Calculated properties

Crystal, Symmetry, System, experiment, Theory, Remark, Result
tetragonal MgPd5Te(113) surface, "P4/mmm, no. 123", -, -, DFT-r2SCAN, -, electron work function 4.67 eV
MgAl2SiN4, I-42m, "temperature: 300, mass of: Mg, mass: 137.0", -, "Boltzmann equation in r2SCAN, with Mg's mass set to 137", -, "off-diagonal share of the phonon thermal conductivity at 300 K from r2SCAN Boltzmann transport with one atomic species assigned a different mass 0.22 %; four-phonon contribution to the total scattering rate of heat-carrying phonons at 300 K with one element's mass modified (BTE, r2SCAN) 2.2 %; mean free path Λ50 at which the normalized cumulative κ_lat reaches 0.5 (r²SCAN BTE, one element's mass modified, T = 300 K) 487.2 nm; lattice thermal conductivity along the a axis at 300 K from the Boltzmann transport equation in r2SCAN with the atomic mass of one element changed 63.67 W/m-K; b-axis lattice thermal conductivity at 300 K (BTE, r2SCAN) with the atomic mass of one element changed 63.67 W/m-K; phonon thermal conductivity in the c direction at 300 K from the BTE with r2SCAN force constants and one element assigned a different mass 56.98 W/m-K"
rhombohedral Ca4ZrO6, "R-3c, no. 167", -, -, Slack's formula on r2SCAN's elastic constants, -, κ_lat at 300 K from Slack's equation 2.9 W/m-K
grossular garnet Ca3Al2Si3O12(110) surface, -, -, -, DFT-r2SCAN, -, surface formation energy 1.57 J/m²
Y4Ti3SnO14, R-3m, -, -, "MPB, on r2SCAN with the gap of HSE06", -, short-wavelength limit of anomalous group-velocity dispersion in a waveguide 629 nm
Ga6MoO12, R-3, -, -, DFT-r2SCAN, -, bulk modulus K 223 GPa
monoclinic Pt2Cu5, "C2/m, no. 12", -, -, "r2SCAN, with independent particles", -, k_film(248 nm) 1.67; index of refraction of the film at 248 nm 1.53
hexagonal Al5C3N, "P6_3/mmc, no. 194", -, "Al5C3N (alloy, P63/mmc): band gap = 2.2 eV", DFT-r2SCAN, -, theoretical E_gap 1.83 eV
monoclinic La2NiZn, "P2_1/m, no. 11", -, -, r2SCAN+rVV10, -, spectral width of the hyperbolic region 0.00 eV; C* value in CIELAB colour space 3; CIE L* 80; a* value -1; b* 3; smallest principal value of ħω_p 2.15 eV
RhPd3Bi8, P2/m, (001) surface, -, r2SCAN+rVV10, -, surface formation energy 0.86 J/m²
ilmenite-type MgSnO3, R-3, -, "MgSnO3 (phase not stated): thermal conductivity = 0.0761 W/(cm K) (317.3 K, bulk density 5.18 g/cm3, water absorption 0.26%)", Boltzmann equation in r2SCAN, -, "off-diagonal share of the lattice thermal conductivity at 300 K from r2SCAN Boltzmann transport 2.06 %; κL anisotropy (max/min) at 300 K from the r²SCAN phonon BTE 1.07; smallest principal value of the lattice thermal conductivity tensor at 300 K from the Boltzmann transport equation with r²SCAN 13.12 W/m-K; mean relative spectral width of the phonon modes at 300 K from Boltzmann transport theory at the r²SCAN level 1.25 %; average κL (r2SCAN, 300 K) 13.74 W/m-K"
cubic ScTaOs2, "Fm-3m, no. 225", -, -, DFT-r2SCAN, -, ΔHf -0.61 eV per atom
arsenopyrite-type iridium pernitride, -, -, -, DFT-HSE06, -, maximum directional lattice thermal conductivity κ_lat at T = 300 K (BTE with HSE06 force constants) 199.49 W/m-K; HSE06 isotope effect P = κ_pure/κ_nat − 1 on the lattice thermal conductivity at 300 K 6.2 %
orthorhombic Al2VO5, "Cmcm, no. 63", -, -, "HSE06, on the structure from r2SCAN+U, of the electrons alone, at long wavelengths", -, optical birefringence 0.117; real part of the refractive index 1.980
monoclinic Sr3Ga2As4, "C2/c, no. 15", -, -, r2SCANh, without LO-TO splitting, highest-frequency Γ mode without LO–TO splitting 242 cm-1
orthorhombic ZnInAsTe, "I2_12_12_1, no. 24", temperature: 300, -, DFT-r2SCAN, -, "κL along the highest-κ direction at 300 K (r2SCAN, BTE) 7.94 W/m-K; isotopically pure average lattice thermal conductivity at 300 K (r2SCAN, BTE) 7.50 W/m-K; four-phonon scattering fraction for heat-carrying modes at 300 K from the Boltzmann transport equation with r2SCAN 12.1 %; phonon mean-free-path at a normalised accumulated thermal conductivity of 0.5 at 300 K (Peierls–Boltzmann equation, r²SCAN) 133.3 nm; lattice thermal conductivity along the a axis at 300 K from the Boltzmann transport equation with r2SCAN 7.91 W/m-K; phonon thermal conductivity along b at 300 K from r²SCAN Boltzmann transport calculations 7.94 W/m-K"
orthorhombic europium thioaluminate (EuAl2S4), "Cccm, no. 66", -, -, DFT-r2SCAN, the magnetic order is undecided, maximum local magnetic moment 6.90 μ_B; saturation magnetisation μ_0M_s 0.50 T; ferromagnetic stabilization energy relative to the lowest competing magnetic order 1 meV per magnetic atom
monoclinic AgAlTeS, "Cc, no. 9", -, -, DD-RSH-CAM with spin-orbit coupling, -, theoretical difference between the lowest direct and fundamental band gaps (E_dir − Eg) in DD-RSH-CAM 0.00 eV
monoclinic Sc5TiN6, "C2/m, no. 12", -, -, linear response in r2SCAN, -, electron-phonon coupling strength 0.25
orthorhombic Ac5Sn4, "Cmce, no. 64", -, -, DFT-r2SCAN, -, V/N 37.8 A^3/atom
monoclinic YAl3O6, "C2/c, no. 15", -, -, DD-RSH-CAM with spin-orbit coupling, -, theoretical E_gap 8.04 eV
matlockite lead chlorofluoride, -, -, "band gap = 5.2 eV (single crystal, reflection spectroscopy)", DFT-HSE06, -, theoretical smallest direct gap 4.58 eV
cubic Sc3GaN, "Pm-3m, no. 221", -, -, anisotropic Eliashberg theory in r2SCAN, -, anisotropic Eliashberg Tc (r2SCAN) 0.0 K
NaCl-type hafnium monoboride, -, -, -, DFT-r2SCAN, -, magnetic moment 0.00 μB per atom